GGA-PBEsol gives ordered In0.8Al0.2Sb in Imm2, #44 a G_VRH of 22.17 GPa, a Hill Young's modulus EH of 57.06 GPa, an isotropic Poisson ratio (VRH) of 0.287, a hardness (Vickers, empirical estimate) of 3.348 GPa, a longitudinal sound velocity vl (polycrystalline) of 3.692 km s⁻¹ and a transverse wave speed cT in a polycrystalline solid of 2.019 km s⁻¹.
HSE predicts that In2AuTi in P4/mmm, #123 (-2.4% strain applied along the [001] axis) (remark: without LO-TO splitting) has a maximum zone-center phonon frequency (no LO-TO splitting) of 235 cm-1.
LDA gives HgSnSe2 in P63mc, #186 a heat of formation of -0.21 eV atom⁻¹.
LDA gives ordered In0.5Ga0.5S0.25Se0.75 in Pm, #6 (-3% biaxial strain in (001), no Poisson relaxation) an energy relative to the unstrained structure of 16.70 meV/atom and a mean in-plane stress (negative in compression) of -3.787 GPa.
r²SCAN predicts that Bi2In6Ca3Sb in C2/m, #12 (remark: doubtful: the k-mesh, or the interpolation on it, may be too coarse) has a Γ-point frequency of the computational cell's topmost phonon branch of 175.5 cm-1.
PET-OMat-S (machine-learned potential) gives ordered Ga0.5Al0.5N in P4/nmm, #129 (at a pressure of 8 GPa) a mean phonon thermal conductivity κph at a temperature of 300 K of 19.74 W/m-K, a lattice thermal conductivity perpendicular to the c axis at 300 K of 20.87 W/m-K, a κL,c(300 K) of 17.49 W/m-K and an isotropic average of the lattice thermal conductivity tensor at 300 K in the absence of isotopic disorder of 19.88 W/m-K.
GGA-PBEsol gives ordered Cd0.75Hg0.25S0.75Te0.25 in Pmm2, #25 a heat of formation of -0.47 eV atom⁻¹.
r²SCAN gives ordered In0.25Ga0.75As0.75P0.25 in Pm, #6 a mean distance between the phosphorus site and the 2 closest atoms of 2.355 Å.
GGA-PBEsol predicts that CsLiSnF6 in P312 (remark: doubtful) has a directional harmonic mean hole mass ⟨1/mh*⟩⁻¹ of 3.099 m₀.
HSE gives GeSi5 in Imm2, #44 a computed band gap Eg of 1.13 eV.
AM05 predicts that AlCa2AsO6 in Fm-3m, #225 (cell parameters taken from Sr2AlAsO6) has an average high-frequency dielectric constant of 4.054, a static refractive index n(0) averaged over directions of 2.014 and a birefringence (ne − no) of 0.000.
r²SCAN gives L12 PdNi3 in Pm-3m, #221 a D(E) averaged from about 0.2 eV below to about 0.2 eV above EF of 1.281 states/eV per atom, a Fermi velocity averaged over the Fermi surface of 2.946 10⁵ m/s, a spin polarization near EF of -76.97 % and a largest on-site spin moment of 0.869 Bohr magnetons.
SOGGA predicts that ZrTiCl4F2 in I4/mmm (remark: doubtful: it includes the strain energy of another functional's geometry) has a ΔH_mix relative to ZrTiF6 (Fm-3m) and ZrTiCl6 (Fm-3m) of -4.483 meV/atom.
PET-MAD-S 1.6 (machine-learned potential) gives AuCaP in P63/mmc, #194 a V/N of 20.9 Å³ per atom. When it is measured, the volume is 20.47 Å³/atom (diffraction).
r²SCAN gives AlIn4AuTe8 in P-42m, #111 a lowest zone-centre optic mode frequency (negative when imaginary) of 24.51 cm-1, a mean phonon thermal conductivity κph at a temperature of 300 K of 0.692 W/m-K, a lattice thermal conductivity perpendicular to the c axis at 300 K of 0.821 W/m-K and an isotropic average of the lattice thermal conductivity tensor at 300 K in the absence of isotopic disorder of 0.696 W/m-K.
HSE03 gives Co2NiGe2 in P3m1, #156 a D(E) averaged from about 0.2 eV below to about 0.2 eV above EF of 0.336 states/eV per atom, a G_VRH of 76.12 GPa, a Hill Young's modulus EH of 201.3 GPa, a second-order elastic constant C11 of 316.9 GPa, a second-order elastic constant C12 of 184.0 GPa and a second-order elastic constant C13 of 78.89 GPa.